Simulation summary

Q: What does DFT (PBEsol) give for LiCuO (Cmme, #67)?
A: The formation energy from the elements is -1.1 eV/atom.
As measured, LiCuO (I4/mmm) has a formation enthalpy of -1.351 eV/atom (powder, 298 K, HCl solution calorimetry at room temperature).

Q: What does rSCAN give for HfPt2Se6 (P-3m1, #164) (remark: doubtful: it includes the strain energy of another functional's geometry)?
A: The formation energy from the elements is -0.8 eV/atom.

Q: What does DFT (PBEsol) give for BaNbMnSb2 (I-4m2)?
A: The formation energy from the elements is -0.3 eV/atom.

Q: What does PET-OMat-S (machine-learned potential) give for Mn3Fe3Ni4 (P4/mmm, #123)?
A: The formation energy from the elements is 0.0 eV/atom.

Task: estimate the DFT (PBEsol) result for Zn2Ga2O5 (P63/mmc, #194).
Answer: formation energy from the elements -1.7 eV/atom

Task: estimate the SevenNet-l3i5 (machine-learned potential) result for Cd4Sb2O (I4/mmm, #139) (remark: doubtful: it relaxed to a cell whose proportions differ from the given one's by over 8%).
Answer: formation energy from the elements -0.2 eV/atom

Q: What does PET-OMat-S (machine-learned potential) give for Sc2Ni2Sn (P4/mbm)?
A: The formation energy from the elements is -0.6 eV/atom.

Q: What does r2SCAN+rVV10 give for HfZr6TiN8 (P2/m, #10) (remark: doubtful: it includes the strain energy of another functional's geometry)?
A: The formation energy from the elements is -2.1 eV/atom.

Q: What does DFT (PBE) give for TbMn2Fe (R-3m, #166)?
A: The formation energy from the elements is 0.1 eV/atom.

Task: estimate the r2SCAN meta-GGA result for HgLi3 (I4/mmm, #139).
Answer: formation energy from the elements -0.3 eV/atom

Task: estimate the rSCAN result for LiPbTiH6 (P42/mmc) (remark: doubtful: it includes the strain energy of another functional's geometry).
Answer: formation energy from the elements 0.1 eV/atom

Q: What does vdW-DF2 give for SnSi6Ge7 (R3, #146) (remark: doubtful: it includes the strain energy of another functional's geometry)?
A: The formation energy from the elements is 0.1 eV/atom.

Q: What does RPBE give for Cs2TaBiS6 (Fm-3m, #225)?
A: The formation energy from the elements is -0.5 eV/atom.

Q: What does r2SCAN meta-GGA give for ZrTiN2 (P-6m2, #187) (initial symmetry P3m1)?
A: The formation energy from the elements is -1.8 eV/atom.

Task: estimate the MACE-MPA-0 (machine-learned potential) result for PdPtGe2 (P4mm, #99) (initial symmetry P4mm).
Answer: formation energy from the elements -0.4 eV/atom

Q: What does PET-MAD-S 1.6 (machine-learned potential) give for MgCdS2 (P4/mmm)?
A: The formation energy from the elements is -1.2 eV/atom.

Q: What does vdW-DF-cx give for Mg2HgSn2S5 (I4/mmm, #139)?
A: The formation energy from the elements is -1.0 eV/atom.

Q: What does DFT (PBEsol) give for Pb2ZrSnO6 (Pmm2, #25) (remark: doubtful: it includes the strain energy of another functional's geometry)?
A: The formation energy from the elements is -2.0 eV/atom.

Task: estimate the DFT (PBEsol) result for PdCoOSe (R3m, #160).
Answer: formation energy from the elements -0.3 eV/atom

Q: What does PET-OMat-S (machine-learned potential) give for Ni4GeSi3 (R3)?
A: The formation energy from the elements is -0.3 eV/atom.

Task: estimate the DFT (PBE) result for ZrAg3B2 (P6/mmm, #191).
Answer: formation energy from the elements 0.6 eV/atom

Q: What does DFT (PBEsol) give for RhNiAs (P4/nmm)?
A: The formation energy from the elements is -0.4 eV/atom.

Q: What does SevenNet-l3i5 (machine-learned potential) give for Na2LiGa3S3Se3 (P31m, #157) (33% unlike-species pairs, P31m ordering)?
A: The formation energy from the elements is -0.8 eV/atom.

Task: estimate the vdW-DF2 result for TaAg (Cmmm, #65).
Answer: formation energy from the elements 0.4 eV/atom